Simulation summary

## K2Al2Po3Te (No. 42)
MS1 results
atomic volume: 35.3 Å^3/atom

## Zr2VCr (No. 166)
DFT-r2SCAN results
remark: doubtful
atomic volume: 19.0 Å^3/atom

## MgIr2Sn2 (No. 164), biaxial ε∥ = +0.75%, (11-20) plane
DFT-HSE06 results
atomic volume: 18.8 Å^3/atom

## CaAuO2 (No. 12)
DFT-PBEsol results
atomic volume: 13.8 Å^3/atom

## VMoSe4 (P-6m2)
DFT (LDA) results
remark: doubtful
atomic volume: 18.8 Å^3/atom

## HfSn3Zr4N2 (Fmmm)
MS-B86bl results
atomic volume: 19.4 Å^3/atom

## Ge (No. 12)
DFT-PBEsol results
atomic volume: 23.8 Å^3/atom
lab value: Ge (Fd-3m): volume = 22.64 Å³/atom (298 K, diffraction)

## LuInW2O8 (No. 164)
DFT-r2SCAN results
atomic volume: 19.0 Å^3/atom